SiP2O6F2 (space group P-3); mBEEF; m_e*: 0.56 mₑ
NiO (space group R-3m); TM; net magnetic moment μ: 0.00 μB per atom
ZrTi3Si3Ge (space group Pm), under +1.8% shear between [100] and [010]; HSE06; calculated electronic band gap: 0.00 eV
TaW3Se8 (space group P-6m2), under uniaxial strain of +2% in the [11-20] direction; r2SCAN+D3(BJ); c-axis lattice parameter: 25.94 Å; crystal density: 8.916 g/cm3; avg. NN distance r_NN: 2.539 Å; shortest W–neighbor distance in the first coordination shell: 2.531 Å; largest W–ligand distance in the first coordination shell: 2.549 Å; average strain perpendicular to the loading direction: -0.384 %
red lead (Pb3O4) (space group Pbam); HISS; m_e*: 0.48 mₑ
ScBi3Fe2O9 (space group C2/m); rMS-RPBEl; net magnetic moment μ: 0.23 μB per atom
carbonyl sulfide (COS) (space group R3m), P = 1.5 GPa; rVV10; average volume per atom: 17.9 A^3/atom
WInOBr4 (space group C2/m), biaxially strained by -3% in the (100) plane; rev-vdW-DF2; unit cell dimension a: 13.13 Å; unit-cell edge length b: 3.694 Å; c-axis lattice parameter: 7.483 Å; crystal density: 6.069 g/cm3; avg. NN distance r_NN: 2.434 Å; shortest W–neighbor distance in the first coordination shell: 1.847 Å
TiNb3Ga4 (space group Pmm2); rev-vdW-DF2; calculated electronic band gap: 0.00 eV
Rb2Ag2HfTe4 (space group C2/m); r2SCAN; average of the 6 shortest interatomic distances from the Ag site: 2.867 Å
MgCdS2 (space group P-4m2), in the unit cell of MgCdSe2; PBEsol+D3(BJ); bulk modulus K: 33 GPa
MnAl2Ga (space group P63/mmc), ferromagnetic alignment; PBEsol; unit cell dimension a: 4.122 Å; c-axis lattice parameter: 7.871 Å; crystal density: 5.123 g/cm3; avg. NN distance r_NN: 2.474 Å
Hf2Ir2Co2ZnIn (space group P-4m2); PBEsol; reflectance at 589 nm: 51.39 %; refractive index at 589 nm: 3.356; k at 589 nm: 2.940; refractive index at 193 nm: 1.695
NbV2CrN4 (space group Cmmm); HSE06 (remark: doubtful: the average over energy may be far from the value at the Fermi level itself, and can even change the other way); density of states within about 0.2 eV of the Fermi energy: 0.156 states/eV per atom; spin polarization around the Fermi energy: -52.77 %
MgZnS2 (space group Pmc21), -3.6% uniaxial strain along [010], other dimensions held; r2SCAN; hole effective mass (harmonic mean over directions): 0.672 mₑ; strain-induced change in total energy: 9.525 meV atom⁻¹; uniaxial normal stress (compression negative): -3.943 GPa
TiGa7 (space group Fm-3m), biaxially strained by +0.5% in the (001) plane; PBEsol; average volume per atom: 16.6 A^3/atom
C2H12N12O4 (space group C2/c); HSE06+D3; unit cell dimension a: 20.38 Å; unit-cell edge length b: 4.304 Å; c-axis lattice parameter: 14.96 Å; crystal density: 1.644 g/cm3; avg. NN distance r_NN: 1.131 Å; interaxial angle β in the conventional cell: 124.3 ° [expt.: a = 20.62, b = 4.31, c = 15.051 Å (173 K, X-ray diffraction, on the paper's own axes)]
InAl4N2P3 (space group R3m), biaxially strained by +1% in the (0001) plane; HSE06; strain perpendicular to the (0001) plane: -0.562 %
MgCdSTe (space group Amm2); r2SCAN (remark: doubtful: it relaxed to a cell whose proportions differ from the given one's by over 8%); average volume per atom: 25.0 A^3/atom
PtRu5Al6 (space group Cmmm); LDA; density of states within about 0.4 eV of the Fermi energy: 0.584 states/eV per atom
ScNbO4 (space group P-4m2); HSE06; calculated electronic band gap: 3.31 eV [expt.: ScNbO4 (monoclinic wolframite-type, P2/c): band gap = 4.8 eV (powder, UV-vis diffuse reflectance)]
Cu3CdO4 (space group R-3m); PBEsol; average volume per atom: 10.0 A^3/atom
NaRuBi2O6 (space group R3); r2SCAN; density of states within about 0.2 eV of the Fermi energy: 0.517 states/eV per atom
dizirconium silicide (Zr2Si) (space group P-62m); LAK (remark: doubtful: it includes the strain energy of another functional's geometry); ΔE relative to P4/nmm: -101.7 meV atom⁻¹